DFT results

Within r2SCAN meta-GGA, Sc₃Au₂Si₄ (C2/m) is found to have a V/N of 17.4 Å3/atom. KAgO₂ (Pmmm) ((001) plane strained biaxially by -2%) was studied in PET-MAD-S 1.6 (machine-learned potential), where its V/N equals 15.1 Å3/atom. Experimentally, unstrained ScNi2 (Fd-3m) has a volume of 13.84 Å³/atom (diffraction). C15 ScNi₂ (-2% axial strain in the [001] direction) was studied in DFT (PBEsol), where its V/N equals 13.1 Å3/atom. TiNbPd₈ (P4/m) (under an applied pressure of 4 GPa) was studied in HSE06 hybrid DFT, where its V/N equals 14.7 Å3/atom. Ga₅As₂Sb₃ (I4̄m2) (+0.8% axial strain in the [110] direction) was studied in DFT (PBEsol), where its V/N equals 26.2 Å3/atom. Within r2SCAN meta-GGA, Ba₃Sr₂CaPd₃Ag₃ (C2) is found to have a V/N of 30.5 Å3/atom. Measurements on C28H12F4N4O2S2 (P-1) at ambient pressure find a volume of 11.58 Å³/atom (298 K, diffraction). C₂₈H₁₂F₄N₄O₂S₂ (P1̄) (under an applied pressure of 3 GPa) was studied in HSE06+D3, where its V/N equals 9.7 Å3/atom. Within MS1, La₂AsBi (P4/mmm) is found to have a V/N of 33.0 Å3/atom. Within SCAN+rVV10, TaRuCu₄ (F4̄3m) is found to have a V/N of 12.2 Å3/atom. Within PET-OMat-S (machine-learned potential), Ge₂Si₂C (Imm2) ((100) plane strained biaxially by -3.6%) is found to have a V/N of 16.5 Å3/atom. Within PET-OMat-S (machine-learned potential), Fe4ZnGa3 (R-3m) (-2.4% uniaxial strain along [1-100]) is found to have a V/N of 12.7 Å3/atom. RbBeSb (P6₃/mmc) was studied in DFT (PBEsol), where its V/N equals 29.0 Å3/atom. Within HSE06 hybrid DFT, magnesium sesquicarbide (Pnnm) ((001) plane strained biaxially by -2%) is found to have a V/N of 12.2 Å3/atom. Hg₄Zn₂S₃Te₃ (P3m1) was studied in PET-MAD-S 1.6 (machine-learned potential), where its V/N equals 28.3 Å3/atom. Measurements on unstrained Ni2CuSn (Fm-3m) find a volume of 13.05 Å³/atom (diffraction). L21 Ni₂CuSn ((111) plane strained biaxially by -2%) was studied in CHGNet 0.3.0 (machine-learned potential), where its V/N equals 13.1 Å3/atom. PbHg₄Se₂Te₃ (C2/m) was studied in SevenNet-0 (machine-learned potential), where its V/N equals 29.2 Å3/atom. Within GAM, Hf2TiPd4P4 (Pm) (-1.5% uniaxial strain along [001]) is found to have a V/N of 15.5 Å3/atom. TiCu₃ (Fm3̄m) was studied in EAM (force field), where its V/N equals 13.7 Å3/atom. Experiment gives unstrained ZrTe (P-6m2) a volume of 23.68 Å³/atom (diffraction). Within r2SCAN-L, WC-type zirconium monotelluride (-2.4% axial strain in the [112̄0] direction) is found to have a V/N of 24.1 Å3/atom. Sb3Ga3P2As4 (P3m1) was studied in DFT (PBEsol), where its V/N equals 26.5 Å3/atom. La₂GeBr₂ (R3̄m) was studied in PET-OMAD-S+D3(BJ) (machine-learned potential), where its V/N equals 30.5 Å3/atom. Experiment gives unstrained SiO2 (C2/c) a volume of 11.38 Å³/atom (diffraction). coesite (silica) ((010) plane strained biaxially by +0.8%) was studied in HSE06 hybrid DFT, where its V/N equals 11.7 Å3/atom. TiGeO4 (I-4m2) was studied in HSE06 hybrid DFT, where its V/N equals 10.9 Å3/atom. Experiment gives C7H11NO4 (P21) a volume of 8.09 Å³/atom (100 K, diffraction). C₇H₁₁NO₄ (P2₁) was studied in HSE06+D3(BJ), where its V/N equals 8.0 Å3/atom.